SCAN predicts that Mg<sub>4</sub>ScAg (#123) has an average volume per atom of 21.0 A^3/atom.
r2SCAN meta-GGA predicts that SbRh<sub>3</sub> (#221) (+2.4% biaxial strain in the (001) plane) has an average volume per atom of 15.5 A^3/atom.
HSE06 hybrid DFT predicts that FeAsTe (#14) has an average volume per atom of 17.6 A^3/atom.
DFT (PBEsol) predicts that Cu<sub>4</sub>Si (#87) (+2.25% uniaxial strain along [001]) has an average volume per atom of 11.5 A^3/atom.
HSE06 hybrid DFT predicts that Zr3Li3Cu2 (P-62m) has an average volume per atom of 18.7 A^3/atom.
DFT (PBEsol) predicts that Sn<sub>2</sub>Ge<sub>2</sub>SSe<sub>3</sub> (#160) (remark: doubtful: it relaxed to a cell whose proportions differ from the given one's by over 8%) has an average volume per atom of 23.4 A^3/atom.
HSE03 predicts that L12 TiRh<sub>3</sub> (+1.5% uniaxial strain along [111]) has an average volume per atom of 13.9 A^3/atom. Experimentally, unstrained TiRh3 (Pm-3m) has a volume of 13.96 Å³/atom (diffraction).
r²SCAN+SOC predicts that Nb<sub>3</sub>In (#223) (at 6 GPa) has an average volume per atom of 18.1 A^3/atom. In experiments on Nb3In (Pm-3n) at ambient pressure, the volume is 18.64 Å³/atom (diffraction).
r2SCAN meta-GGA gives Au<sub>2</sub>AgSn (#123) an average volume per atom of 19.3 A^3/atom.
SevenNet-0 (machine-learned potential) predicts that CaLaNiCu (#38) has an average volume per atom of 23.2 A^3/atom.
r2SCAN meta-GGA gives MgCdInBi (#47) (-1.6% uniaxial strain along [001]) an average volume per atom of 25.3 A^3/atom.
HSE06 hybrid DFT predicts that RbFeF<sub>6</sub> (#166) has an average volume per atom of 16.3 A^3/atom.
HSE06 hybrid DFT gives MgPb<sub>3</sub>Sn<sub>2</sub>S<sub>6</sub> (#156) an average volume per atom of 24.4 A^3/atom.
r2SCAN meta-GGA gives Ba<sub>2</sub>Lu<sub>2</sub>O<sub>5</sub> (#123) (+3% biaxial strain in the (001) plane) an average volume per atom of 17.8 A^3/atom.
PET-OMat-S (machine-learned potential) predicts that AgSn<sub>2</sub>Bi<sub>3</sub> (#9) has an average volume per atom of 39.1 A^3/atom.
r2SCAN meta-GGA gives γ′-Fe4N (Pm-3m) an average volume per atom of 10.9 A^3/atom. As measured, Fe4N (P-43m) has a volume of 10.89 Å³/atom (diffraction).